{"formula": "SrCaZrTiO6", "sg": "No. 84", "xc": "MACE-MPA-0 (machine-learned potential)", "energy relative to the I-4 order [meV/atom]": 6.737}
{"formula": "tungsten diselenide", "case": "2D sheet", "xc": "PBEsol", "energy of formation [eV/atom]": -0.58}
{"formula": "Ba3HfZr2O9", "sg": "No. 123", "case": "using the Ba3HfTi2O9 cell parameters", "xc": "r2SCAN", "calculated band gap [eV]": 4.03}
{"formula": "hexagonal CsMgCl3", "sg": "P63/mmc", "case": "+1.5% uniaxial strain along [0001]", "xc": "LDA", "volume [Å³/atom]": 26.2}
{"formula": "triiron tetraselenide", "sg": "No. 12", "case": "(010) in-plane biaxial strain of +1.6%, no out-of-plane cell relaxation", "xc": "PBEsol", "mean distance to the nearest neighbour [Å]": 2.372, "shortest distance from Se to its first shell of neighbours [Å]": 2.347, "longest distance from Se to its first shell of neighbours [Å]": 2.543}
{"formula": "ordered CdS0.5Se0.5", "sg": "No. 160", "xc": "PBE+D3", "calculated band gap [eV]": 0.65}
{"formula": "K2Sn2Se5", "sg": "No. 15", "case": "3 GPa", "xc": "r2SCAN", "longest distance from K to its first shell of neighbours [Å]": 4.101, "change in volume [%]": -9.844}
{"formula": "NaAu3O2", "sg": "No. 164", "xc": "HSE06@PBE", "calculated smallest direct gap [eV]": 2.336}
{"formula": "Li2Au3H6", "sg": "No. 12", "xc": "SevenNet-l3i5 (machine-learned potential)", "volume [Å³/atom]": 12.6}
{"formula": "ScGa2AlO6", "sg": "No. 146", "case": "+4.5% [0001]/[11-20] shear strain", "xc": "PBE", "energy relative to the unstrained cell [meV/atom]": 5.277, "shear stress [GPa]": 3.615}
{"formula": "RuSnS4", "sg": "No. 65", "xc": "PBE", "volume [Å³/atom]": 21.2}
{"formula": "TaNbO5", "sg": "No. 10", "xc": "PBEsol", "energy of formation [eV/atom]": -2.78}
{"formula": "15R-silicon carbide", "case": "under biaxial strain of +0.5% in the (0001) plane", "xc": "r2SCAN", "strain normal to the (0001) plane [%]": -0.086}
{"formula": "Fe3Ga", "sg": "No. 221", "case": "using the Fe3Si cell parameters", "xc": "PBEsol", "net moment [μB/atom]": 1.64}
{"formula": "defect chalcopyrite zinc aluminum selenide", "xc": "PBE", "volume [Å³/atom]": 24.9, "lab value": "volume = 23.58 Å³/atom (diffraction)"}
{"formula": "nickel monosilicide", "sg": "No. 59", "case": "uniaxial [100] strain of -2.25%, laterally clamped", "xc": "PBEsol", "remark": "without LO-TO splitting", "top optical phonon [cm-1]": 422, "lab value": "NiSi (Pnma): highest zone-centre phonon = 398 cm⁻¹ (film, Raman scattering at room temperature)"}